Formula & Symmetry & expt. & Theory & Remark & Calculated VBM–CBM gap [eV] \\
\hline
GaNi$_{2}$Zn & #225 & - & DFT (r2SCAN) & - & 0.0 \\
Fe$_{4}$Pd$_{15}$Te & #123 & - & DFT (r2SCAN) & - & 0.0 \\
BrF$_{2}$Nd & #166 & - & hybrid DFT (HSE06) & 4f levels left out & 6.2 \\
Br$_{6}$In$_{2}$Pa & #14 & - & hybrid DFT (HSE06) & - & 3.2 \\
scheelite-type CrO$_{4}$Sr & - & CrO4Sr (P21/c): optical gap = 2.45 eV (taken as an indirect gap, at an unstated temperature, by optical absorption, on a single crystal) & hybrid DFT (HSE06) & - & 3.9 \\
BaMgO$_{2}$ & #63 & - & hybrid DFT (HSE06) & - & 4.7 \\
rhombohedral VKRb$_3$Cl$_6$ & R$\bar{3}$c & - & hybrid DFT (HSE06) & - & 4.2 \\
Eu$_{2}$B$_{5}$O$_{9}$(OH)·H$_{2}$O & #1 & - & hybrid DFT (HSE06) & - & 3.1 \\
Ca$_{2}$O$_{4}$Pu & #55 & - & hybrid DFT (HSE06) & - & 3.5 \\
Br$_{8}$Cu$_{2}$Pu & #12 & - & hybrid DFT (HSE06) & - & 1.3 \\
Rb2GeF6 & P-3m1 & - & hybrid DFT (HSE06) & - & 8.7 \\
Cl$_{5}$O$_{6}$Si$_{2}$Y$_{3}$ & #12 & - & hybrid DFT (HSE06) & - & 6.1 \\
K-form Cl$_{8}$N$_{4}$P$_{4}$ & - & - & hybrid DFT (HSE06) & - & 5.4 \\
Au$_{3}$Cu$_{12}$Pd & #123 & - & DFT (r2SCAN) & - & 0.0 \\
CrIr$_{2}$Rh$_{6}$ & #12 & - & DFT (r2SCAN) & - & 0.0 \\
NdO$_{12}$Sb$_{5}$ & #166 & - & hybrid DFT (HSE06) & 4f levels left out & 4.7 \\
AgCaSe$_{3}$Y & #11 & - & hybrid DFT (HSE06) & - & 1.6 \\
Ag$_{2}$La$_{2}$Zn$_{15}$ & #166 & - & DFT (r2SCAN) & - & 0.0 \\
SrCr2PaO8 & I-4m2 & - & hybrid DFT (HSE06) & - & 2.0 \\
Cl$_{6}$HgRuTl & #5 & - & hybrid DFT (HSE06) & - & 1.6 \\
InS & #160 & InS (β, orthorhombic, Pnnm): band gap = 2.07 eV (indirect) & hybrid DFT (HSE06) & - & 1.2 \\
Ag$_{4}$F$_{7}$Rh & #12 & - & hybrid DFT (HSE06) & - & 2.0 \\
HfScZr$_{6}$ & #38 & - & DFT (r2SCAN) & - & 0.0 \\
Cl$_{8}$Ge$_{3}$K$_{2}$ & #12 & - & hybrid DFT (HSE06) & - & 3.9 \\
CsGeORbS$_{2}$ & #12 & - & hybrid DFT (HSE06) & - & 4.1 \\
BMnY & #129 & - & r²SCAN+rVV10 & - & 0.0 \\
F$_{5}$Mo & #57 & - & hybrid DFT (HSE06) & - & 2.5 \\
F$_{3}$InTl & #139 & - & hybrid DFT (HSE06) & - & 3.6 \\
ZnF6 & P-1 & - & hybrid DFT (HSE06) & - & 3.7 \\
CoF$_{6}$Fr$_{2}$Tl & #71 & - & hybrid DFT (HSE06) & - & 2.8 \\
As$_{3}$NbV$_{2}$ & #26 & - & DFT (r2SCAN) & - & 0.0 \\
In3TeCl7 & Cm & - & hybrid DFT (HSE06) & - & 3.0 \\